Calculated properties

r²SCAN+U+rVV10 run on FePdOCl3 (Pm) finished: atomic volume = 19 Å³/atom
DFT-r2SCAN run on NaZnP (sodium zinc phosphide) (P4/nmm) finished: atomic volume = 19 Å³/atom
DFT-PBE run on Mn3IrPd2 (P4/mmm) finished: atomic volume = 14 Å³/atom
r²SCAN+U run on bismuth manganese trioxide (Cc) finished: atomic volume = 12 Å³/atom
DFT-r2SCAN run on Ti3SiC4 (Immm) finished: atomic volume = 10 Å³/atom
DFT-PBE run on La-Zn compound LaZn2 (Imma) finished: atomic volume = 23 Å³/atom [expt.: volume = 23.00 Å³/atom (diffraction)]
DFT-r2SCAN run on RbMgSb (P4/nmm) finished: atomic volume = 34 Å³/atom
DFT-r2SCAN run on CsFe2O4 (cesium iron oxide) (I-4) finished: atomic volume = 19 Å³/atom
rev-vdW-DF2 run on RbHSO3 (R3m) finished: atomic volume = 15 Å³/atom
DFT-r2SCAN run on RbFeBr3 (rubidium iron bromide) (I4/mcm) finished: atomic volume = 29 Å³/atom
r²SCAN+rVV10 run on CoMoTeO6 (P2_12_12) finished: atomic volume = 13 Å³/atom [expt.: volume = 12.94 Å³/atom (150 K, diffraction)]
DFT-r2SCAN run on MoN2H2 (I-42d) finished: atomic volume = 11 Å³/atom
DFT-PBE run on Dy-Pd-Ga compound DyPdGa2 (Cmcm) finished: atomic volume = 19 Å³/atom
DFT-PBE run on ScFe6Ge4As2 (P6/mmm) finished: atomic volume = 14 Å³/atom
r²SCAN+rVV10 run on caesium calcium chloride (P6_3/mmc) finished: atomic volume = 32 Å³/atom
DFT-r2SCAN run on Hg3S2F2 (I2_13) finished: atomic volume = 20 Å³/atom [expt.: volume = 19.26 Å³/atom (diffraction)]
DFT-r2SCAN run on K5Au4Cl (potassium gold chloride) (R-3m) finished: atomic volume = 30 Å³/atom
r²SCAN+U run on Cs2MnFeCl6 (C2/m) finished: atomic volume = 27 Å³/atom
DFT-HSE06 run on K4ZnAs2 (potassium zinc arsenide) (R-3m) finished: atomic volume = 37 Å³/atom [expt.: volume = 36.67 Å³/atom (293 K, diffraction)]
DFT-r2SCAN run on Mg-Ni-Pb compound Mg13Ni2Pb2 (Immm) finished: atomic volume = 21 Å³/atom
DFT-r2SCAN run on NiVS2 (nickel vanadium sulfide) (P-3m1), spin-restricted finished: atomic volume = 13 Å³/atom
DFT-r2SCAN run on L21 Co2TaAl finished: atomic volume = 13 Å³/atom
DFT-PBE run on Cs2MnSnS4 (cesium manganese tin sulfide) (I-4) finished: atomic volume = 32 Å³/atom
DFT-r2SCAN run on Pt4Sn6Bi3Sb3 (R3) finished: atomic volume = 27 Å³/atom